{"formula": "δ-CW", "lab value": "a = 2.906, c = 2.838 Å (hexagonal, X-ray diffraction)", "xc": "B3LYP", "cell length a [Å]": 2.931, "length of lattice vector c [Å]": 2.850}
{"formula": "CsSbS2", "sg": "P21/c", "lab value": "a = 7.715, c = 7.059 Å (structure determination, on the paper's own axes)", "xc": "B3LYP", "remark": "it relaxed far from the starting structure", "cell length a [Å]": 9.112, "cell parameter along the b axis [Å]": 10.105, "length of lattice vector c [Å]": 7.195, "interaxial angle β [degrees]": 90.50}
{"formula": "cubic CeSn3", "sg": "Pm-3m", "lab value": "a = 4.722 Å (ordered Cu3Au type)", "xc": "optB86b-vdW", "cell length a [Å]": 4.690}
{"formula": "body-centered tetragonal NbO2", "sg": "I41/a", "lab value": "a = 13.71, c = 5.985 Å (diffraction)", "xc": "GGA-PBE", "cell length a [Å]": 13.785, "length of lattice vector c [Å]": 6.046}